Measurements on Sc3BSn (Pm-3m) find a volume of 19.10 Å³/atom (diffraction). According to DFT-LDA, cubic Sc₃BSn [Pm-3m] has an atomic volume of 18.8 A^3/atom.
At the DFT (PBEsol) level, B2AsSb [P-4m2] (+2.4% biaxial strain in the (001) plane) shows an atomic volume of 16.2 A^3/atom.
At the DFT-LDA level, trigonal Sc₂GaN₃ [P-3m1] shows an atomic volume of 10.3 A^3/atom.
According to r2SCAN+D3(BJ), defect chalcopyrite HgGa₂Se₄ [I-4] has an atomic volume of 25.7 A^3/atom.
According to r2SCAN meta-GGA, D022 TiAl3 [I4/mmm] has an atomic volume of 15.6 A^3/atom.
In experiments on ScAs (Fm-3m) at ambient pressure, the volume is 20.39 Å³/atom (diffraction). At the DFT (PBEsol) level, rock-salt ScAs [Fm-3m] (at 15 GPa) shows an atomic volume of 17.5 A^3/atom.
Measurements on unstrained Li2S (Fm-3m) find a volume of 15.62 Å³/atom (diffraction). At the SevenNet-0 (machine-learned potential) level, antifluorite Li2S [Fm-3m] (+1.2% biaxial strain in the (111) plane) shows an atomic volume of 15.9 A^3/atom.
At the GFN1-xTB (tight binding) level, zinc blende AlP [F-43m] shows an atomic volume of 21.5 A^3/atom.
Experiment gives ScP (Fm-3m) at ambient pressure a volume of 18.74 Å³/atom (diffraction). At the DFT (PBEsol) level, rock salt ScP [Fm-3m] (at 16 GPa) shows an atomic volume of 16.0 A^3/atom.
Measurements on unstrained Sn (Fd-3m) find a volume of 34.19 Å³/atom (diffraction). According to PET-OMAD-S (machine-learned potential), gray tin (Sn) (under biaxial strain of -0.5% in the (001) plane) has an atomic volume of 34.6 A^3/atom.
In experiments on unstrained LiF (Fm-3m), the volume is 8.17 Å³/atom (diffraction). According to DFT (PBEsol), griceite (LiF) (under uniaxial strain of +1% in the [001] direction) has an atomic volume of 8.1 A^3/atom.
As measured, unstrained AuGa2 (Fm-3m) has a volume of 18.57 Å³/atom (diffraction). At the DFT (PBEsol) level, AuGa2 [Fm-3m] (+3% biaxial strain in the (001) plane) shows an atomic volume of 19.1 A^3/atom.
According to PET-OMAD-S (machine-learned potential), tetragonal Al₂ScInN₄ [P4mm] has an atomic volume of 10.3 A^3/atom.
In the lab, ScB2 (P6/mmm) at ambient pressure shows a volume of 10.08 Å³/atom (diffraction). According to DFT (PBEsol), AlB2-type ScB₂ [P6/mmm] (at 15 GPa) has an atomic volume of 9.2 A^3/atom.
According to DFT (PBEsol), HfWMoC2 [R3m] has an atomic volume of 12.4 A^3/atom.
According to DFT (PBE), hexagonal Ta₂WN₃ [P-62m] has an atomic volume of 11.2 A^3/atom.
Measurements on Li2CN2 (I4/mmm) at ambient pressure find a volume of 11.78 Å³/atom (diffraction). At the DFT (PBEsol) level, Li2CN2 [I4/mmm] (at 6 GPa) shows an atomic volume of 10.5 A^3/atom.
In the lab, CdSe (P63mc) shows a volume of 28.05 Å³/atom (diffraction). At the DFT (PBE) level, zinc blende CdSe shows an atomic volume of 30.2 A^3/atom.
Experimentally, Si2N2O (Cmc21) at ambient pressure has a volume of 11.76 Å³/atom (diffraction). According to DFT-LDA, Si2N2O [Cmc21] (at 6 GPa) has an atomic volume of 11.1 A^3/atom.
In the lab, unstrained CaSi2 (P-3m1) shows a volume of 22.25 Å³/atom (diffraction). At the DFT (PBEsol) level, 3R-CaSi₂ (under uniaxial strain of -1.2% in the [11-20] direction) shows an atomic volume of 21.7 A^3/atom.
According to optB88-vdW, trigonal Al₂InN₃ [P-3m1] has an atomic volume of 10.1 A^3/atom.
According to DFT (PBEsol), β-LiAl [Fd-3m] (at 15 GPa) has an atomic volume of 12.9 A^3/atom.
In experiments on unstrained YB2 (P6/mmm), the volume is 11.98 Å³/atom (diffraction). According to DFT (PBEsol), AlB2-type YB2 [P6/mmm] (-3.6% biaxial strain in the (0001) plane) has an atomic volume of 11.2 A^3/atom.
At the DFT (PBEsol) level, rhombohedral LiYS₂ [R-3m] shows an atomic volume of 19.6 A^3/atom.
Measurements on PbTiO3 (P4mm) find a volume of 12.63 Å³/atom (diffraction). At the DFT (PBEsol) level, macedonite (PbTiO₃) shows an atomic volume of 12.7 A^3/atom.
When unstrained Ge (Fd-3m) is measured, the volume is 22.64 Å³/atom (298 K, diffraction). According to LAK, diamond-cubic Ge [Fd-3m] (under biaxial strain of +1.5% in the (001) plane) has an atomic volume of 24.8 A^3/atom.
As measured, Mg2SiO4 (Fd-3m) at ambient pressure has a volume of 9.36 Å³/atom (diffraction). According to PET-MAD-S 1.6 (machine-learned potential), ringwoodite (Mg₂SiO₄) (at 2.5 GPa) has an atomic volume of 9.2 A^3/atom.
In experiments on unstrained Li3Sb (Fm-3m), the volume is 17.75 Å³/atom (diffraction). At the DFT (PBEsol) level, beta-Li₃Sb (under uniaxial strain of -0.8% in the [110] direction) shows an atomic volume of 17.0 A^3/atom.
At the DFT-LDA level, rhombohedral MgSiS₃ [R-3] shows an atomic volume of 17.2 A^3/atom.
According to EAM (force field), tetragonal Ti₂TaAl₅ [P4/mmm] has an atomic volume of 17.1 A^3/atom.
At the r2SCAN+rVV10 level, tetragonal Al₂PN [P-4m2] shows an atomic volume of 14.7 A^3/atom.
At the PBE+D3 level, MgHgS2 [P-4m2] (+1% biaxial strain in the (001) plane) shows an atomic volume of 24.3 A^3/atom.